Computed values

* α-PbO2-type germanium(IV) oxide: PBEsol atomic volume 9 Å^3/atom; vs measured: GeO2 (P42/mnm): volume 9.26 Å³/atom (diffraction)
* Tl2TeS in Fmmm: r²SCAN atomic volume 31 Å^3/atom
* G-La2Si2O7 in P21/c: r²SCAN atomic volume 14 Å^3/atom; vs measured: La2Si2O7 (P-1): volume 13.17 Å³/atom (diffraction)
* tetragonal Nd2LaCaTe4 in P4/mmm: r²SCAN atomic volume 33 Å^3/atom
* VSiB in Cmcm: PBEsol atomic volume 10 Å^3/atom
* monoclinic VTa3Sr4O12 in C2/m: r²SCAN atomic volume 13 Å^3/atom
* orthorhombic MgB2S4 in Imma: r²SCAN atomic volume 18 Å^3/atom
* orthorhombic Ga5Co6Ti in Cmmm: r²SCAN atomic volume 12 Å^3/atom